Simulation summary

GaAl₂N₃ [P3m1, no. 156], (112̄0) plane strained biaxially by +1% by PBEsol -> εzz (z normal to the (112̄0) plane) -0.498 %
B2 CoFe [Pm-3m] by LAK -> V/N 12 Å^3/atom; vs experiment: volume = 11.66 Å³/atom (diffraction)
bcc elemental tantalum by r²SCAN -> V/N 18 Å^3/atom; vs experiment: volume = 18.06 Å³/atom (diffraction)
LaZnSbS [P4/nmm, no. 129], (100) plane strained biaxially by -4.5% by r²SCAN (remark: doubtful) -> DOS within ~0.2 eV of EF 0.061 states/eV per atom
RuFeTe₂Se₂ [P2/m, no. 10], (100) plane strained biaxially by +1.5% by PET-OMat-S (machine-learned potential) -> V/N 20 Å^3/atom
BaPbHf2O6 [P4/mmm] by SevenNet-0 (machine-learned potential) -> polycrystalline shear modulus in the Voigt-Reuss-Hill approximation 87.03 GPa, Young's modulus (Voigt–Reuss–Hill average) 222.1 GPa, elastic constant C11 306.0 GPa, elastic constant C12 97.03 GPa, elastic constant C13 92.37 GPa, elastic constant C33 309.3 GPa
molybdenum mononitride (MoN) [P6₃/mmc, no. 194] by rSCAN -> DOS within ~0.2 eV of EF 0.368 states/eV per atom
Ba₂ZrPbO₆ [P4/mmm, no. 123], -1.5% axial strain in the [001] direction by PBE -> calculated minimum direct energy gap 1.186 eV
Ga₃AlO₆ [R3, no. 146] by PBE0 -> calculated minimum direct energy gap 5.673 eV; vs experiment: Al0.5Ga1.5O3 (alloy, monoclinic beta, C2/m): band gap = 5.15 eV (film, XPS energy loss onset)
K2Zn6O7 [P42/mnm], -2.4% biaxial strain in the (001) plane by r²SCAN -> electron band mass 0.28 m_e
NbTi₃O₈ [C2/m, no. 12] by r²SCAN -> closest interatomic contact involving niobium 1.993 Å
BaTiTe₃ [P6₃/mmc, no. 194], (0001) biaxial strain, ε∥ = +2%, ε⊥ = 0 by PBE -> calculated E_gap 0.0 eV